Within SevenNet-l3i5 (machine-learned potential), HfAu2 (space group I4/mmm, no. 139) is found to have a formation enthalpy of -0.6 eV atom⁻¹.

Ni2In-type Cu2In was studied in DFT-LDA, where its computed bandgap equals 0.0 eV.

Within GGA-PBE, ErNi9P5 (space group P6_3/mmc, no. 194) is found to have a V/N of 13 Å³ per atom.

titanium (Ti) (space group P6/mmm, no. 191) was studied in rev-vdW-DF2, where its mean density of states in a window of roughly ±0.2 eV centred on EF equals 1.002 states/eV per atom, its Fermi velocity averaged over the Fermi surface equals 2.292 10⁵ m/s, its G_Hill equals 59.36 GPa, its Hill Young's modulus EH equals 152.5 GPa, its E − E_hcp equals -10.64 meV atom⁻¹ and its Poisson's ratio (Hill) equals 0.285. Experiment gives Ti (P6/mmm) a shear modulus of 60 GPa (polycrystal, resonant ultrasound) and a Young's modulus of 152 GPa (polycrystal, resonant ultrasound). Experiment gives Ti (P63/mmc) a Poisson's ratio of 0.34 (>99% pure).

gadolinium scandate (GdScO3) (space group Pnma, no. 62) (-3% uniaxial strain along [100]) was studied in PET-OMat-S (machine-learned potential), where its V/N equals 13 Å³ per atom. In experiments on unstrained GdScO3 (Pnma), the volume is 12.47 Å³/atom (diffraction).

A sheet of Nb2SnMoS8 (+3.2% uniaxial strain along a shortest lattice vector, other dimensions held) was studied in GGA-PBEsol, where its mean density of states in a window of roughly ±0.2 eV centred on EF equals 0.435 states/eV per atom, its strain energy equals 8.160 meV atom⁻¹ and its uniaxial stress (tension positive) equals 2.373 N/m.

MoVN2 (space group P4/mmm, no. 123) was studied in GGA-PBEsol (remark: doubtful), where its mean density of states in a window of roughly ±0.2 eV centred on EF equals 0.755 states/eV per atom.

Within PET-MAD-S 1.6 (machine-learned potential), BaSrHf2O6 (space group P4/mmm, no. 123) is found to have a V/N of 14 Å³ per atom.